Q: What does r²SCAN+D3(BJ) give for SrBi2HfO6 (strontium bismuth hafnium oxide) [R3]?
A: The electron effective mass is 1.04 m_e.

Task: estimate the HISS+SOC result for PtHf3S3Se5 [P3m1] (+2% (0001) biaxial strain, out-of-plane dimension fixed).
Answer: theoretical band gap 1.12 eV

Q: What does SevenNet-l3i5 (machine-learned potential) give for Pd3O8 (palladium oxide) [R-3]?
A: The volume is 11.1 Å³/atom.

Q: What does HSE give for BaVNiP2 (barium vanadium nickel phosphide) [I-4m2] (remark: doubtful: it includes the strain energy of another functional's geometry)?
A: The formation energy is -1.05 eV/atom.

Q: What does GGA-PBEsol give for intermetallic Ti2CoPb [F-43m] (same cell size and shape as Ti2CoAl)?
A: The lowest optical phonon at the zone centre (negative if imaginary) is 205.4 cm⁻¹.

Q: What does AM05 give for intermetallic Nb3Pd [Cmmm] (remark: doubtful)?
A: The density of states within about 0.2 eV of the Fermi level is 0.879 states/eV per atom.

Q: What does GGA-PBEsol give for TlAgSe2O8 [C2/m]?
A: The bulk modulus is 36 GPa.

Q: What does r²SCAN+rVV10 give for Ga2PSb [R3m] (+1.2% biaxial strain in the (0001) plane)?
A: The theoretical band gap is 0.00 eV.

Task: estimate the PET-MAD-S 1.6 (machine-learned potential) result for ordered Zn0.5Hg0.5Te0.5Se0.5 [Cm].
Answer: shear modulus (Hill average) 19.24 GPa, Young's modulus (Hill average) 50.86 GPa, Poisson's ratio (Hill average) 0.322, longitudinal speed of sound in a polycrystal 3.272 km/s, transverse speed of sound in a polycrystal 1.677 km/s and elastic Debye temperature 182.7 K

Q: What does HSE give for Ta4Pt3 [P6/mmm] (remark: doubtful: it includes the strain energy of another functional's geometry)?
A: The formation energy is -0.61 eV/atom.

Task: estimate the optB86b-vdW result for Ag2Cu2TiS4 (silver copper titanium sulfide) [I-42m].
Answer: theoretical band gap 1.49 eV

Experiment gives unstrained BN (zinc blende, F-43m) a highest zone-centre phonon of 1055 cm⁻¹ (UV Raman).
Q: What does GGA-PBEsol give for BN [F-43m] (shear strain of +1.5% between the [110] and [001] directions) (remark: without LO-TO splitting)?
A: The highest zone-center phonon is 1067 cm-1.

Q: What does GGA-PBEsol give for CuGa3P2Te2 [P-4m2]?
A: The theoretical smallest direct gap is 0.277 eV.

Task: estimate the GGA-PBEsol result for RuLiSb2O6 [R3].
Answer: density 6.165 g/cm³, mean distance to the nearest neighbour 2.033 Å, lattice constant a 5.365 Å and mean distance from the Sb site to its 6 nearest neighbours 2.182 Å

Task: estimate the EAM (force field) result for MoNi5 [Cmmm].
Answer: shear modulus (Hill average) 53.93 GPa, Young's modulus (Hill average) 145.6 GPa, Poisson's ratio (Hill average) 0.350, longitudinal speed of sound in a polycrystal 4.986 km/s, transverse speed of sound in a polycrystal 2.396 km/s and elastic Debye temperature 355.6 K

Task: estimate the r²SCAN result for intermetallic ZrRuNiAl [F-43m].
Answer: lowest optical phonon at the zone centre (negative if imaginary) 174.0 cm⁻¹

Q: What does HSE give for intermetallic Sc2Sn [P63/mmc]?
A: The density of states within about 0.2 eV of the Fermi level is 1.079 states/eV per atom.

Experimentally, Mn0.50Zn0.50 (alloy, β1, CsCl type, Pm-3m) has an ordered moment of 3.4 μB (for Mn, canted, total Mn moment, neutron diffraction).
Q: What does SCAN+rVV10 give for B2 MnZn?
A: The density of states within about 0.2 eV of the Fermi level is 0.516 states/eV per atom, the mean Fermi velocity is 5.933 10⁵ m/s, the spin polarisation near the Fermi level is -45.16 % and the largest spin moment on one atom is 3.802 μB.

Q: What does GGA-PBEsol give for intermetallic PtAg3 [Pm-3m] (+2% [001] uniaxial strain, lateral dimensions fixed)?
A: The density of states within about 0.2 eV of the Fermi level is 0.342 states/eV per atom, the mean Fermi velocity is 8.404 10⁵ m/s, the energy relative to the unstrained cell is 3.581 meV/atom and the uniaxial stress, positive in tension is 3.527 GPa.

Q: What does HSE give for ordered Mg0.125Cd0.25Zn0.625S [P3m1]?
A: The theoretical smallest direct gap is 2.812 eV.

Task: estimate the optB88-vdW result for intermetallic MgTi2W [P4/mmm].
Answer: volume 17.6 Å³/atom

Q: What does optB88-vdW give for intermetallic Ti6PtSn2 [P-62m] (remark: doubtful: it includes the strain energy of another functional's geometry)?
A: The formation energy is -0.37 eV/atom.

Q: What does PET-OMat-S (machine-learned potential) give for intermetallic Ni2CuAl3 [Cmmm] (P = 10 GPa) (remark: without LO-TO splitting)?
A: The highest zone-center phonon is 369 cm-1.

Task: estimate the GGA-PBEsol result for intermetallic Ca2Au3 [P-3m1] (same cell size and shape as Ca2Cu3).
Answer: density of states within about 0.2 eV of the Fermi level 0.395 states/eV per atom, Drude plasma energy (mean over directions) 3.760 eV, Drude plasma energy (in the basal plane) 3.955 eV, Drude plasma energy (along c) 3.336 eV, resistivity times mean free path, ρλ (mean over directions) 21.50 10⁻¹⁶ Ω m² and resistivity times mean free path, ρλ (in the basal plane) 20.12 10⁻¹⁶ Ω m²

Task: estimate the LDA result for Mg2C3 (magnesium carbide) [C2/m] (+3.6% [001] uniaxial strain, lateral dimensions fixed) (remark: without LO-TO splitting).
Answer: highest zone-center phonon 1720 cm-1

Q: What does N12 give for SnZnS2 (tin zinc sulfide) [R-3m]?
A: The volume is 19.6 Å³/atom.

Task: estimate the GGA-PBEsol result for K2AlF5 (potassium aluminum fluoride) [P4/mmm] (remark: without LO-TO splitting).
Answer: highest zone-center phonon 623 cm-1

Task: estimate the LDA result for Au2MgZn [P4/mmm] (on the lattice of Au2AgZn) (remark: doubtful: it relaxed to a cell whose proportions differ from the given one's by over 8%; without LO-TO splitting).
Answer: highest zone-center phonon 267 cm-1

In the lab, unstrained SnCu3 (Cmcm) shows a band gap of 0 eV (metallic, no gap).
Task: estimate the GGA-PBEsol result for Cu3Ti-type SnCu3 (shear strain of +3% between the [010] and [100] directions).
Answer: theoretical band gap 0.00 eV

Q: What does PET-OMat-S (machine-learned potential) give for FeCo3Cu2 [P2/m]?
A: The lowest optical phonon at the zone centre (negative if imaginary) is 84.30 cm⁻¹.

Q: What does WC give for intermetallic PtAuIn2 [P-3m1]?
A: The density of states within about 0.2 eV of the Fermi level is 0.383 states/eV per atom and the mean Fermi velocity is 9.637 10⁵ m/s.

Q: What does r²SCAN give for Ag7P (silver phosphide) [Fm-3m]?
A: The density is 9.524 g/cm³, the mean distance to the nearest neighbour is 2.894 Å, the lattice constant a is 8.184 Å and the mean distance from the Ag site to its 12 nearest neighbours is 2.894 Å.